Simulation summary

- Li2AgAuZrS4 (space group I222): DFT (PBEsol) (remark: without LO-TO splitting) highest Γ-point phonon frequency 400 cm^-1
- MgGeO3 ilmenite, -3% [0001] uniaxial strain, lateral dimensions fixed: r2SCAN meta-GGA (remark: without LO-TO splitting) highest Γ-point phonon frequency 742 cm^-1; vs experiment: unstrained MgGeO3 (R-3): highest zone-centre phonon = 722 cm⁻¹ (powder, Raman and infrared spectroscopy)
- Ti2Ta2GeSi (space group P4mm): r2SCAN meta-GGA (remark: without LO-TO splitting) highest Γ-point phonon frequency 420 cm^-1
- Tl2CdPbBr6 (space group R3): DFT (PBEsol) (remark: without LO-TO splitting) highest Γ-point phonon frequency 159 cm^-1
- Ra2ZnSeO6 (space group Fm-3m): DFT-LDA (remark: without LO-TO splitting) highest Γ-point phonon frequency 576 cm^-1
- V4Au2CN (space group P-3m1): PET-OMAD-S (machine-learned potential) (remark: without LO-TO splitting) highest Γ-point phonon frequency 712 cm^-1
- InCdSbSe (space group R3m): r2SCAN meta-GGA (remark: without LO-TO splitting) highest Γ-point phonon frequency 188 cm^-1
- CsIF (space group I4/mmm): SG4 (remark: without LO-TO splitting) highest Γ-point phonon frequency 252 cm^-1
- AlGa2InP2As2 (space group Cm): DFT (PBEsol) (remark: without LO-TO splitting) highest Γ-point phonon frequency 417 cm^-1
- Pb3SrSe4 (space group Cmmm): PET-OMat-S (machine-learned potential) (remark: without LO-TO splitting) highest Γ-point phonon frequency 144 cm^-1
- B19 PtMo, (010) in-plane biaxial strain of -0.8%: DFT (PBEsol) (remark: without LO-TO splitting) highest Γ-point phonon frequency 235 cm^-1
- As2SSe2 (space group R-3m): DFT-LDA (remark: without LO-TO splitting) highest Γ-point phonon frequency 270 cm^-1
- LaCu2In3 (space group P6/mmm): HSEsol (remark: without LO-TO splitting) highest Γ-point phonon frequency 221 cm^-1
- NbY3O7 (space group Cmcm): DFT (PBEsol) (remark: without LO-TO splitting) highest Γ-point phonon frequency 894 cm^-1
- Mg2SeTe (space group R-3m), pressurized to 4 GPa: DFT (PBEsol) (remark: without LO-TO splitting) highest Γ-point phonon frequency 323 cm^-1
- hexagonal CdS: r2SCAN meta-GGA (remark: without LO-TO splitting) highest Γ-point phonon frequency 295 cm^-1; vs experiment: CdS (F-43m): highest zone-centre phonon = 246 cm⁻¹ (film, 4.1 nm, 100 K, in situ resonant Raman)
- AlCoIrSc (space group F-43m): HSE06 hybrid DFT (remark: without LO-TO splitting) highest Γ-point phonon frequency 331 cm^-1
- InZnMoF6 (space group P312): HSE06 hybrid DFT (remark: without LO-TO splitting) highest Γ-point phonon frequency 500 cm^-1
- PdNiPt8 (space group P4/m), (001) in-plane biaxial strain of +1.6%: CHGNet 0.3.0 (machine-learned potential) (remark: without LO-TO splitting) highest Γ-point phonon frequency 164 cm^-1
- Cd3Co2Ni (space group P4/mmm): DFT (PBEsol) (remark: without LO-TO splitting) highest Γ-point phonon frequency 222 cm^-1
- TiCsO6Cl (space group P312): r²SCAN+D3(BJ) (remark: without LO-TO splitting) highest Γ-point phonon frequency 771 cm^-1
- AlGa2AsTe3 (space group Cm): PET-OMAD-S (machine-learned potential) (remark: without LO-TO splitting) highest Γ-point phonon frequency 356 cm^-1
- Ba2CuAu (space group P63/mmc), +0.75% uniaxial strain along [1-100]: CHGNet 0.3.0 (machine-learned potential) (remark: without LO-TO splitting) highest Γ-point phonon frequency 113 cm^-1
- Au2Ag2CaSrSi4 (space group C222): MACE-MPA-0 (machine-learned potential) (remark: without LO-TO splitting) highest Γ-point phonon frequency 398 cm^-1